Simulation summary

Calculations on Rb2KVF6 (#2) with r²SCAN+U yield a V/N of 17.4 Å³/atom. Experimentally, Rb2KVF6 (Fm-3m) has a volume of 17.36 Å³/atom (diffraction).

Calculations on La2FeGa6 (#225) with DFT (r2SCAN) yield a V/N of 20.0 Å³/atom.